DFT results

With DFT (PBEsol), we obtain for magnesium hydride [Imma, no. 74] (started as Imma) an atomic volume of 17 Å^3/atom. Experimentally, MgH2 (P42/mnm) has a volume of 10.27 Å³/atom (diffraction).
With DFT (r2SCAN), we obtain for gallium arsenide an atomic volume of 23 Å^3/atom. In experiments on it, the volume is 22.59 Å³/atom (diffraction).
Calculations on CrPdOSe [Pm] (+3% uniaxial strain along [100]) with PET-OMat-S (machine-learned potential) yield an atomic volume of 16 Å^3/atom.
With DFT (PBE), we obtain for ScAlN2 [R-3m] a computed E_gap of 0.8 eV.
With MS2, we obtain for Al₂PBi [P3m1, no. 156] (remark: doubtful: it includes the strain energy of another functional's geometry) an E_f of -0.2 eV atom⁻¹.
Calculations on ordered CdSe₀.₆Te₀.₄ [Imm2, no. 44] (+1.12% shear strain between [100] and [001]) with bond-order (force field) yield a strain energy per atom of 0.287 meV per atom and a σ_shear of 0.260 GPa.
Calculations on ThCr2Si2-type PrCo₂Si₂ (+1.6% biaxial strain in the (001) plane) with CHGNet 0.3.0 (machine-learned potential) yield an atomic volume of 16 Å^3/atom.
With PET-OMat-S (machine-learned potential), we obtain for BaHfSb₂ [I4/mmm, no. 139] a minimum optical phonon frequency ω_min at the Γ point (imaginary modes negative) of -97.47 1/cm.
With DFT (PBEsol), we obtain for W₂Mo [Fmmm, no. 69] an atomic volume of 16 Å^3/atom.
Calculations on YGaO3 [R32] with DFT (PBE) yield a Hill-averaged shear modulus GH of 58.53 GPa, an isotropic Young's modulus in the Voigt–Reuss–Hill (VRH) scheme of 156.4 GPa, a c11 of 267.8 GPa, a c12 of 136.4 GPa and a c13 of 108.4 GPa.
With SevenNet-0 (machine-learned potential), we obtain for RuNiCuAl [P4mm, no. 99] (remark: doubtful: it relaxed to a cell whose proportions differ from the given one's by over 8%) a c44 of 82.26 GPa and a Poisson's ratio νH in the Hill approximation of 0.393.
Calculations on Au₆CdZrSe₆ [R3, no. 146] with DFT (PBEsol) yield an a-axis length of 7.704 Å, a lattice parameter c of 19.74 Å, a density of 9.130 g/cm³, a mean nearest-neighbour distance of 2.531 Å, a d_min(Cd–first shell) of 2.615 Å and a longest center-to-vertex distance in the Cd coordination polyhedron of 2.615 Å.